DFT results

Crystal  Space group  Method  Result  expt.
WIn6O12  R-3, #148  r²SCAN  magnetization M 0.0 μB/atom  -
Ir4Na3As4  I-43m, #217  r²SCAN  heat of formation -0.4 eV/atom  -
Li2NaSb  Fm-3m, #225  r2SCAN+rVV10  heat of formation -0.7 eV/atom  -
MgCu2Al  P3m1  r²SCAN  decomposition energy (negative if stable) 18 meV atom⁻¹; density of states at the Fermi level 0.23 per eV per atom  -
LuIO5H2  P1, #1  HSE  calculated E_g (direct) 5.17 eV  -
TaScLi4O6  Immm, #71  G0W0@r2SCAN  smallest direct quasiparticle gap from G0W0 on top of r2SCAN 5.95 eV; lowest direct bandgap relative to the fundamental bandgap (one-shot GW from r2SCAN) 0.05 eV  -
Y2Po3O9  C2, #5  r²SCAN  average volume per atom 15 Å³/atom  -
KB2F7  Pc, #7  r2SCAN+rVV10  density 2.51 g cm⁻³; decomposition energy (negative if stable) 9 meV atom⁻¹; cohesive energy of the solid 5.14 eV/atom  -
AgPt  P4/mmm, #123  r²SCAN  magnetization M 0.0 μB/atom  -
KNO3  P63/mmc  HSE  calculated bandgap 4.9 eV  -
BaSrGa4  P6/mmm  r²SCAN  calculated bandgap 0.0 eV  -
SnCaP2Se6  R3, #146  r²SCAN  r2SCAN high-frequency relative permittivity 6.82  -
CaSnN2  R-3m  r2SCAN+rVV10  average volume per atom 13 Å³/atom  -
KSb4F13  I4/m, #87  r2SCAN+D3  heat of formation -2.5 eV/atom  -
CdMgCa2  Fm-3m, #225  r²SCAN  α_sol (flat surface) 33 %; Q_LSP (−ε′/ε″) at 555 nm 0.34; optical reflectance for 555 nm light 51 %; T_vis (daylight, 10 nm thick film) 36 %; polarised reflectance contrast ΔR at 555 nm 0 points  -
tetragonal scheelite BVO  I4_1/a, #88  r2SCAN+D3  average volume per atom 13 Å³/atom  BiVO4 (Pbcn): volume 13.51 Å³/atom (diffraction)
TiNaON  Pmmn, #59  r²SCAN  density 3.19 g cm⁻³; cohesive energy of the solid 5.43 eV/atom  -
CsGeTaS5  P-1  r2SCAN+rVV10  density 4.38 g cm⁻³; decomposition energy (negative if stable) -21 meV atom⁻¹; cohesive energy of the solid 4.60 eV/atom  density 4.363 g/cm³ (triclinic, calculated from X-ray cell)
AgBr (silver(I) bromide)  P6_3/mmc, #194  r²SCAN  magnetization M 0.0 μB/atom  -
Li2ZrTeO6  R3  at 0 K, r2SCAN  largest clamped electro-optic coefficient 4.65 pm/V; largest n³r at constant strain 38.4 pm/V; clamped n³r/ε in the optimal direction (ε parallel to the applied field) 1.44 pm/V  -
TlBO3  R-3c, #167  HSE  calculated bandgap 2.3 eV  -
WTiK2N4  I-4, #82  HSE  heat of formation -0.8 eV/atom  -
HgHf3B4  P-6m2, #187  r²SCAN  density 12.72 g cm⁻³; decomposition energy (negative if stable) -11 meV atom⁻¹; cohesive energy of the solid 6.38 eV/atom; density of states at the Fermi level 0.23 per eV per atom  -
V3LiN4  Cmmm, #65  r²SCAN  shear modulus 185.5 GPa; elastic modulus 442 GPa  -